Calculated properties

Formula  Symmetry  Functional  Remark  Result  experiment
Hf-Mn-Rh-Zn compound HfMnRh4Zn2  P4/mmm  r²SCAN  -  nearest neighbours (Mn–Rh) 2.62 Å; nearest neighbours (Rh–Zn) 2.62 Å; nearest neighbours (Hf–Rh) 2.68 Å  -
TaMnAl  R-3m  r²SCAN  -  states at Fermi level with spin-orbit coupling 0.55 per eV per atom; cohesive energy with spin-orbit coupling 5.03 eV/atom  -
W3CoB4  Pmm2  r²SCAN  -  permittivity at 633 nm (ε1) 0.57; permittivity at 633 nm (ε2) 23  -
Mn3VSb2(PO4)6  R3  r²SCAN+U  -  effective density of valence states at 300 K 5.2e+20 per cm³; distance to the next valence band of its spin 0.00 eV; distance to the valence top of the other spin 0.04 eV  -
cesium dysprosium copper sulfide CsDy2Cu3S5  Cmcm  HSE  4f levels left out  calculated band gap 2.43 eV  -
yttrium titanium oxide Y2Ti2O7  Cmc21  r²SCAN  -  volume 11.8 Å³ per atom  Y2Ti2O7 (Fd-3m): volume 11.70 Å³/atom (293 K, diffraction)
NaTiO(PO4)  P21/c  HSE  -  calculated band gap 4.92 eV  -
Ni5GeP  P4/mmm  r²SCAN  -  elastic constant (C11) 311 GPa; elastic constant (C12) 154 GPa; elastic constant (C13) 170 GPa; elastic constant (C33) 288 GPa; elastic constant (C44) 95.9 GPa; elastic constant (C66) 73.9 GPa  -
Ba-Ag-Ga compound Ba8AgGa2  C2/m  r²SCAN  -  field gradient Vzz (Ag) 6.28 ×10²¹ V/m²; field gradient's asymmetry (Ag) 0.54; field gradient Vzz (Ga) -3.69 ×10²¹ V/m²; field gradient's asymmetry (Ga) 0.61; quadrupole coupling size (Ga) 15.3 MHz; highest NQR line (Ga) 8.10 MHz  -
Ba3Pd2Au3  Cmcm  r²SCAN  -  resistivity times mean free path along worst axis 67.2 ×10⁻¹⁶ Ω m²  -
Ag3TeS3  P21/m  r²SCAN  -  mean Bader basin volume (Ag) 20.6 Å³; mean Bader basin volume (Te) 32.6 Å³; mean Bader basin volume (S) 23.0 Å³  -
Y-Ir-Pd compound Y6Ir5Pd  Immm  r²SCAN  -  states at the Fermi level per eV per atom of its element (Y 4d) 0.24; states at the Fermi level per eV per atom of its element (Ir 5d) 0.35; states at the Fermi level per eV per atom of its element (Pd 4d) 0.20  -
AgInTiS3  Cmcm  r²SCAN  -  volume 21.6 Å³ per atom  -
Y2MgAu3  P-3m1  r²SCAN  -  mean interband ε2 from 800 to 2500 nm 37  -
samarium copper germanide Sm3Cu4Ge4  Immm  r²SCAN  -  elastic constant (C11) 198 GPa; elastic constant (C12) 72.2 GPa; elastic constant (C13) 53.6 GPa; elastic constant (C22) 176 GPa; elastic constant (C23) 46.9 GPa; elastic constant (C33) 206 GPa  -
C8H2Mn2O6  R-3  r²SCAN+rVV10  -  electron effective mass 23.00 electron masses  -
barium hafnium sulfide Ba2HfS4  P21/m  r²SCAN+rVV10 shifted to the HSE06 gap  -  refractive index at 589 nm (along b) 2.27; refractive index at 589 nm (at 7° from c) 2.29; refractive index at 589 nm (nearly perpendicular to the bc plane) 2.31  -
Hf-Pt-Cu-Zn compound Hf2Pt2CuZn  Ibam  r²SCAN  -  states at the Fermi level per eV per atom of its element (Hf 5d) 0.63; states at the Fermi level per eV per atom of its element (Pt 5d) 0.13; states at the Fermi level per eV per atom of its element (Cu 3d) 0.094; states at the Fermi level per eV per atom of its element (Zn 3d) 0.009  -
C6H15NO2  P-1  HSE  -  calculated band gap 6.78 eV  -
Hf-Fe-Zn compound Hf3FeZn2  Cmmm  r²SCAN  -  magnetic moment 0.04 μB per atom  -
K2In3Cl8  C2/m  r²SCAN+rVV10  -  colour CIELAB (L*) 41; colour CIELAB (a*) -4; colour CIELAB (b*) -2; colour CIELAB (C*) 4  -
vanadium ruthenium nitride V2RuN  P63/mmc  r²SCAN  -  permittivity at 633 nm (ε1) -1.7; permittivity at 633 nm (ε2) 42  -
sodium vanadium oxide NaV3O7  C2  HSE  -  calculated least direct gap 2.36 eV  -
La-Cu-Ga-Al compound La2Cu4Ga3Al  P-4m2  r²SCAN  -  formation energy -0.47 eV per atom  -